compound; symmetry; experimental value; method; volume [Å³ per atom]
IrInBa2O6; P-3m1; volume = 14.56 Å³/atom (diffraction); r2SCAN; 14
Zn18Mg17BaSe18S18; P3m1; -; r²SCANh; 23